r2SCAN+rVV10 gives CaNdAlO4 (I4mm, tetragonal) a volume per atom of 11.6 Å^3/atom.

DFT (r2SCAN) predicts that KAlSi3O8 (P-1, triclinic) has a volume per atom of 14.0 Å^3/atom.

r2SCAN+DMFT at 600 K with a fixed double counting gives Mn2Co3Si (P63/mmc, hexagonal) (double counting: fixed, bands: r2scan, kelvin: 600, wavelength: 5000) a paramagnetic gap from the DMFT optics calculation of 0.0 eV, a reflectance at a wavelength of 5000 nm from dynamical mean-field theory of 85 %, an α(5000 nm) from DMFT of 31.3 per μm, an optical spectral weight ratio SW_DMFT/SW_band (0.5 eV cutoff) of 112 %, a DMFT solar absorptance of a flat metal surface of 33.2 % and a DMFT luminous transmittance of a 10 nm thick metallic film of 19 %.

r2SCAN+rVV10 predicts that RbAg2Te2 (P21/m, monoclinic) has a volume per atom of 28.5 Å^3/atom.

G0W0 from r2SCAN predicts that SrPdP (P63/mmc, hexagonal) has an excited-electron lifetime at 2 eV from one-shot GW of 13.6 fs, an electron IMFP at 2 eV (G0W0) of 5.9 nm, an electron IMFP at 5 eV (G0W0) of 1.6 nm, a τh at 2 eV (G₀W₀) of 4.7 fs and a hole IMFP at 2 eV (G0W0) of 2.2 nm.

DFT (r2SCAN) predicts that Al4SiO8 (C2/m) has a lattice thermal conductivity along the a axis at 300 K from the Boltzmann transport equation with r2SCAN of 17.11 W m⁻¹ K⁻¹, a b-axis κl at T = 300 K obtained by solving the BTE with the r²SCAN functional of 41.43 W m⁻¹ K⁻¹, a lattice thermal conductivity κL in the c direction at 300 K from the phonon BTE with the r2SCAN functional of 22.54 W m⁻¹ K⁻¹, a r2SCAN BTE mean free path Λ50 at 50% thermal conductivity accumulation at 300 K of 50.1 nm, an average lattice thermal conductivity κL at 300 K without isotope scattering (Boltzmann transport equation, r2SCAN) of 27.81 W m⁻¹ K⁻¹ and a r2SCAN BTE 4ph share of heat-carrying phonon scattering at T = 300 K of 4.0 %.

isotropic Eliashberg theory in r2SCAN predicts that MgTi3N (Pm-3m, cubic) has an isotropic Eliashberg Tc (r2SCAN, SOC-corrected where applicable) of 0.1 K.

G0W0 from r2SCAN (with r2SCAN's spin-orbit coupling added) gives ScInTe3 (R3m, rhombohedral) a calculated Eg,dir − Eg (G0W0+SOC) of 0.12 eV.

the Bethe-Salpeter equation for an X-ray absorption spectrum (on r2SCAN's bands) predicts that CaSiO3-walstromite (remark: at one of O's 9 sites) has a BSE-calculated cross-section σ at the first peak of the oxygen K-edge NEXAFS spectrum of 2.10 Mb.

hybrid DFT (HSE06) gives Cs3LaBi2O6 (P-3m1) a calculated E_gap of 4.02 eV.

r2SCAN+rVV10 gives stannite-type Cu2CdSiTe4 a lattice thermal conductivity along the a axis at 300 K from the Boltzmann transport equation with r2SCAN of 5.43 W m⁻¹ K⁻¹, a b-axis κl at T = 300 K obtained by solving the BTE with the r²SCAN functional of 5.43 W m⁻¹ K⁻¹, a lattice thermal conductivity κL in the c direction at 300 K from the phonon BTE with the r2SCAN functional of 4.28 W m⁻¹ K⁻¹, a r2SCAN BTE mean free path Λ50 at 50% thermal conductivity accumulation at 300 K of 121.6 nm, an average lattice thermal conductivity κL at 300 K without isotope scattering (Boltzmann transport equation, r2SCAN) of 5.12 W m⁻¹ K⁻¹ and a r2SCAN BTE 4ph share of heat-carrying phonon scattering at T = 300 K of 17.3 %.

DFT (r2SCAN) gives Cu3InTe4(0001) surface (P3m1, trigonal) (remark: perhaps lowered by a distortion) an E_surf of 0.19 J/m^2.

Boltzmann equation in the hybrid HSE06 gives Ca6HfO8 (Fm-3m, cubic) a coherence fraction κC/κL at 600 K (HSE06, BTE) of 14.59 %, a lattice thermal conductivity anisotropy ratio κ_max/κ_min at 600 K (BTE, HSE06) of 1.00, a HSE06-BTE phonon thermal conductivity at 600 K, minimised over all directions of 3.43 W m⁻¹ K⁻¹, a mean relative phonon linewidth at 600 K (BTE, HSE06) of 4.59 % and a κl,avg (HSE06, T = 600 K) of 3.43 W m⁻¹ K⁻¹.

r2SCAN+rVV10 gives LuMnSi (Pnma, orthorhombic) a plasma frequency along the a axis of 1.97 eV, an ωp (E ∥ b) of 2.40 eV, a c-axis plasma frequency of 1.90 eV, a ħω_p (largest principal component) of 2.40 eV and an ω_p²(majority spin) − ω_p²(minority spin) of 0 eV².

DFT (r2SCAN) gives PdP4 (P21/c, monoclinic) a net magnetization of 0.00 Bohr magnetons per atom.

DFT (r2SCAN) predicts that SrLaMgRuO6(111) surface (Pc, monoclinic) has an E_surf of 1.41 J/m^2.

DD-RSH-CAM with spin-orbit coupling gives Sr5Ta4O15 (P-3c1, trigonal) a calculated lowest direct band-to-band transition energy minus band gap in DD-RSH-CAM of 0.00 eV.

r2SCAN+rVV10 predicts that pyrite-type ZnSe2 has a K0 of 70 GPa.

DFT (PBEsol) gives LaMg2Bi2 (P-3m1, trigonal) a net magnetization of 0.00 Bohr magnetons per atom.

hybrid DFT (HSE06) gives Gd6WO12 (R-3, rhombohedral) a net magnetization of 0.00 Bohr magnetons per atom.

Boltzmann equation in r2SCAN+rVV10, with Cd's mass set to 200.6 gives MgCd2Se2S (Cmc21) (temperature: 300, mass of: Cd, mass: 200.6) a share of κ_lat due to interband phonon tunnelling at 300 K (r2SCAN, Boltzmann equation, mass substitution on one element) of 2.02 %, a four-phonon scattering fraction for heat-carrying modes at 300 K from the Boltzmann transport equation with r2SCAN and an altered atomic mass for one element of 21.9 %, a phonon MFP at 50% κL accumulation at 300 K from the r2SCAN BTE with the atomic mass of one element modified of 169.2 nm, a r2SCAN phonon thermal conductivity in the a direction at 300 K from Boltzmann transport theory with one element's mass artificially altered of 3.25 W m⁻¹ K⁻¹, a b-axis lattice thermal conductivity at 300 K (BTE, r2SCAN) with the atomic mass of one element changed of 3.40 W m⁻¹ K⁻¹ and a c-axis lattice thermal conductivity at 300 K from the Boltzmann transport equation in r2SCAN with the atomic mass of one element altered of 3.82 W m⁻¹ K⁻¹.

DFT (r2SCAN) predicts that BeInAlTe4 (I-4, tetragonal) has a formation energy of -0.50 eV per atom.

r2SCAN, from the elastic constants predicts that cubic ZrOS has a polycrystalline longitudinal sound velocity of 6.69 km s⁻¹, a polycrystalline transverse sound velocity of 3.44 km s⁻¹ and a Debye characteristic temperature from elastic data of 459 K.

In experiments on KCuSe (P63/mmc), the volume is 24.06 Å³/atom (diffraction). r2SCAN+rVV10 gives KCuSe (P63/mmc) a volume per atom of 23.6 Å^3/atom.